Calculated properties

At the r2SCAN meta-GGA level, TiVGe2 (Pmm2) shows a near-Fermi-level density of states (DOS, window half-width ≈ 0.2 eV) of 0.607 states/eV per atom and an average electron speed at the Fermi level of 4.392 10⁵ m/s. At the vdW-DF-cx level, TaWMoS6 (P3m1) (+1.5% biaxial strain in the (0001) plane, other dimensions held) shows a theoretical electronic band gap of 0.00 eV. At the PET-OMat-S (machine-learned potential) level, Pb2ZnSeTe2 (P-3m1) shows a stiffness matrix element C11 of 49.57 GPa, a stiffness matrix element C12 of 46.94 GPa, a stiffness matrix element C13 of 33.96 GPa, a stiffness matrix element C33 of 67.34 GPa and a stiffness matrix element C44 of 8.76 GPa. At the GGA-PBE level, Mn2HgTe3 (I-4m2) (spins ferromagnetic) shows a magnetic moment of 1.63 Bohr magnetons per atom. According to GGA-PBEsol, CoCuAl2 (P3m1) has a magnetic moment of 0.26 Bohr magnetons per atom. At the MACE-MPA-0 (machine-learned potential) level, ordered GaP0.25As0.375Sb0.375 (P3m1) (remark: without LO-TO splitting) shows a highest-frequency Γ mode without LO–TO splitting of 351 cm-1. At the GGA-PBEsol level, Rh3Pt (Imm2) shows a volume per atom of 14.1 Å3/atom. At the PET-OMat-S (machine-learned potential) level, nickel(II) chromite (Imma) (remark: doubtful) shows a bulk modulus of 170 GPa. Experimentally, NiCr2O4 (I41/amd) has a bulk modulus of 183 GPa (powder, 300 K, synchrotron XRD in helium-loaded diamond-anvil cell). According to GGA-PBEsol, PdNi3Ge4 (Pm) (at 15 GPa) has a maximum first-shell bond length around nickel of 2.789 angstrom and a (V − V0)/V0 of -7.712 %. At the GGA-PBEsol level, tetragonal WO3 (P4/ncc) (+3% uniaxial strain along [110]) (remark: doubtful) shows an electron effective mass m* of 0.24 mₑ. In the lab, unstrained WO3 (P21/c) shows an electron mass of 0.9 m_e (298 K, approximate value). At the r2SCAN meta-GGA level, Ir4GeSi (P-6m2) (at 6 GPa) shows a near-Fermi-level density of states (DOS, window half-width ≈ 0.2 eV) of 0.446 states/eV per atom. At the GGA-PBE level, HfZr2SiO8 (I-4) (at 20 GPa) shows a unit-cell parameter a of 4.869 angstrom, a c-axis lattice parameter of 10.17 angstrom, a density ρ of 7.123 g/cc, an average nearest-neighbour interatomic distance of 1.860 angstrom, a shortest bond length from Si to its first coordination sphere of 1.656 angstrom and a maximum first-shell bond length around silicon of 1.656 angstrom. According to r²SCAN+D3(BJ), LiCuH2 (R-3m) (started as R-3m) has a theoretical minimum direct band gap of 0.987 eV. At the GGA-PBEsol level, ordered Si0.25Ge0.75 (P-4m2) shows a unit-cell parameter a of 3.963 angstrom, a c-axis lattice parameter of 5.601 angstrom, a density ρ of 4.643 g/cc and an average nearest-neighbour interatomic distance of 2.417 angstrom. At the GGA-PBEsol level, ordered PdPtGe0.5Si1.5 (Pm) shows a near-Fermi-level density of states (DOS, window half-width ≈ 0.2 eV) of 0.263 states/eV per atom. According to GFN1-xTB (tight binding), SnSi2Ge3 (I-4m2) (+3% biaxial strain in the (001) plane) (remark: without LO-TO splitting) has a highest-frequency Γ mode without LO–TO splitting of 319 cm-1. According to GGA-PBEsol, alpha-elemental gallium has a volume per atom of 19.0 Å3/atom. In the lab, it shows a volume of 19.59 Å³/atom (diffraction). According to GLLB-SC, ordered SnSi0.5Ge1.5N4 (Cm) has a theoretical electronic band gap of 2.21 eV. According to HSE06@PBE, ordered Sn1.5Ge0.5SiN4 (Pm) (+1.5% biaxial strain in the (100) plane) has a theoretical minimum direct band gap of 2.314 eV. At the GGA-PBE level, KAgO (F-43m) shows a volume per atom of 19.3 Å3/atom. In experiments on KAgO (I-4m2), the volume is 22.20 Å³/atom (diffraction). At the r2SCAN meta-GGA level, body-centered cubic molybdenum shows a volume per atom of 15.7 Å3/atom. Measurements on it find a volume of 15.57 Å³/atom (diffraction). According to PET-OMAD-S (machine-learned potential), Ba2PbSnO6 (P4/mmm) (+1.5% biaxial strain in the (001) plane) has a volume per atom of 15.3 Å3/atom. At the GGA-PBEsol level, BaPbHf2O6 (Pmm2) shows a bulk modulus of 161 GPa. At the GGA-PBE level, cubic strontium hafnium oxide (at 9 GPa) shows a volume per atom of 13.5 Å3/atom. According to GGA-PBE, beta-quartz silicon(IV) oxide (-1% biaxial strain in the (0001) plane) has a unit-cell parameter a of 5.056 angstrom, a c-axis lattice parameter of 5.654 angstrom, a density ρ of 2.391 g/cc, an average nearest-neighbour interatomic distance of 1.620 angstrom, a shortest bond length from O to its first coordination sphere of 1.620 angstrom and a maximum first-shell bond length around oxygen of 1.620 angstrom. As measured, unstrained SiO2 (β-quartz, P6222) has a = 5.01, c = 5.47 Å (high-temperature phase) and a density of 2.53 g/cm³ (high-temperature form). At the rev-vdW-DF2 level, CrNbS2Se2 (P2/m) (+1.2% uniaxial strain along [010]) shows a maximum first-shell bond length around selenium of 2.602 angstrom and a strain averaged over the two transverse directions of -0.259 %. According to GGA-PBEsol, sphalerite (zinc monosulfide) has a density ρ of 4.213 g/cc, an average nearest-neighbour interatomic distance of 2.319 angstrom, a unit-cell parameter a of 5.356 angstrom and an average distance from the S site to its 4 nearest neighbors of 2.319 angstrom. As measured, it has a density of 4 g/cm³ (sphalerite, 298 K) and a = 5.41 Å (quoted from Landolt-Börnstein). According to GGA-PBEsol, spinel tritin tetranitride has a volume per atom of 13.2 Å3/atom. At the Tersoff (force field) level, carbon (R-3) (remark: doubtful) shows a transverse wave speed cT in a polycrystalline solid of 9.893 km/s and an elastic Debye temperature θD of 1836 K. In experiments on C (Fd-3m), the transverse speed of sound is 12.35 km/s (295 K, Voigt-Reuss-Hill average of measured elastic constants). In experiments on C (diamond, Fd-3m), the Debye temperature is 2230 K (low-temperature value). According to MACE-MPA-0 (machine-learned potential), Mn2FeCo (Pmm2) (+2% uniaxial strain along [001], other dimensions held) has an energy relative to the unstrained structure of 4.311 meV atom⁻¹ and an axial stress under uniaxial loading (tensile positive) of 6.307 GPa. At the HSE06 hybrid DFT level, ordered Ba0.5Sr0.5HfO3 (Amm2) shows a theoretical electronic band gap of 5.22 eV. According to GGA-PBE, L12 Fe3Pd (no spin) has a volume per atom of 11.5 Å3/atom. In experiments on Fe3Pd (Pm-3m), the volume is 13.91 Å³/atom (diffraction).